Calculations on RbScHf2Se6 (P-31m) with r2SCAN+rVV10 yield a shear modulus G of 15 GPa and an E-modulus of 38 GPa.
With r2SCAN, we obtain for Cs2Ba3Mo3Re2O20 (Cc) a volume of 18.2 Å^3/atom.
With r2SCAN+rVV10, we obtain for NaLa2Sb2TeSeI (P4/nmm, No. 129) a crystal density of 6.11 g cm⁻³, an energy above the lowest-energy combination of other phases of 40 meV/atom, a cohesive energy (E_coh) of 4.29 eV/atom and a D(E_F) of 0.07 per eV per atom.
Calculations on Rh2(TeO3)3 (P63/m, No. 176) with HSE06 yield a computed E_g^dir of 3.00 eV.
Calculations on Ba2RuSn3 (P-62m, No. 189) with r2SCAN yield a crystal density of 6.34 g cm⁻³, an energy above the lowest-energy combination of other phases of 221 meV/atom, a cohesive energy (E_coh) of 3.74 eV/atom and a D(E_F) of 0.58 per eV per atom.
With HSE06+D3, we obtain for InAl3Sb4 (P-43m, No. 215) a magnetic moment per atom of 0.00 μB per atom.
With band alignment in G0W0 (on r2SCAN's bands), we obtain for the (010) surface of orthorhombic YF3 (Pnma) a G0W0 ionization potential of the most stable surface of 12.06 eV and an electron affinity χ of the lowest-energy surface from G_0W_0 of -0.27 eV.
Calculations on CdHfO3 (R-3, No. 148) with r2SCAN yield a crystal density of 8.57 g cm⁻³, an energy above the lowest-energy combination of other phases of 25 meV/atom and a cohesive energy (E_coh) of 5.95 eV/atom.
Calculations on Ti2V2Au6N3 (R-3m) with r2SCAN yield a shear modulus G of 55 GPa and an E-modulus of 149 GPa.
Calculations on LuAgS2 (Pnma) with HSE06 yield a magnetic moment per atom of 0.00 μB per atom.
Calculations on SrAgTiTaO6 (P21) (no spin) with r2SCAN yield a crystal density of 7.15 g cm⁻³ and a cohesive energy (E_coh) of 6.28 eV/atom.
With r2SCAN+rVV10, we obtain for Sn3Ge20 (Pm-3n, No. 223) a crystal density of 4.79 g cm⁻³, an energy above the lowest-energy combination of other phases of 80 meV/atom and a cohesive energy (E_coh) of 3.90 eV/atom.
With PBEsol, we obtain for LaOsSiH2 (P63/mmc, No. 194) a crystal density of 8.88 g cm⁻³ and a D(E_F) of 0.43 per eV per atom.
With an estimate of Ce³⁺'s light (PBEsol ΔSCF and a learned potential's force constants), we obtain for Cs2NaLaI6 (Fm-3m, No. 225) an estimated ΔE_Stokes(Ce³⁺) of 0.12 eV and an estimated bandwidth of each component of the Ce³⁺ emission doublet at 300 K of 135 meV.
With r2SCAN+D4, we obtain for the (015) facet of emplectite (BiCuS2) a specific surface energy of 0.47 J/m².
With r2SCAN+rVV10, we obtain for Pb5Bi21MnThTe20Se4S4 (Cm, No. 8) a volume of 32.9 Å^3/atom.